compound & symmetry & case & method & remark & result & observed \\
\hline
γ-Ni$_{2}$SiO$_{4}$ & - & - & r2SCAN+U & - & bulk modulus B 224 GPa & bulk modulus = 214 GPa (spinel (γ), 298 K, isothermal, K0' set to 4.0, X-ray diffraction) \\
MnNi2As & Fm-3m & - & r²SCAN & - & theoretical E$_{g}$ 0.0 eV & - \\
K$_{6}$Co$_{4}$O$_{11}$ & C2/m & - & HSE & - & volume 18 Å^3/atom & - \\
CsCl-type CaHg & - & - & r²SCAN & - & E$_{form}$ -0.6 eV per atom & formation enthalpy = -114 kJ/mol, or -0.589 eV/atom (298 K, Knudsen effusion mass spectrometry) \\
NdSbO$_{4}$ & P2$_{1}$/c & - & r2SCAN+rVV10 & 4f levels left out & theoretical E$_{g}$ 3.1 eV & - \\
Ba$_{2}$CrOsO$_{6}$ & Fm$\bar{3}$m & transition: Curie & PBE linear response & - & Curie-Weiss temperature from linear response -882 K; width of the magnon spectrum calculated by linear response 209 meV & - \\
LuAgAl & P$\bar{6}$2m & - & r²SCAN & - & volume 20 Å^3/atom & - \\
LaRh$_{2}$As$_{2}$ & I4/mmm & - & r²SCAN & - & volume 19 Å^3/atom & - \\
NaCuS & P4/nmm & - & GGA-PBE & - & magnetization M 0.0 μ_B/atom & - \\
CrSBr & P42/mmc & - & GGA-PBE & - & theoretical E$_{g}$ 0.5 eV & CrSBr (Pmmn): optical gap = 1.37 eV (20 K, exciton resonance from polarised reflectance) \\
AcCoO$_{3}$ & Imma & - & HSE & - & theoretical minimum direct energy gap 2.31 eV; ρ$_{calc}$ 9.39 g cm⁻³ & - \\
CaCo$_{3}$O$_{5}$ & Cmcm & - & r2SCAN+U & - & volume 10 Å^3/atom & - \\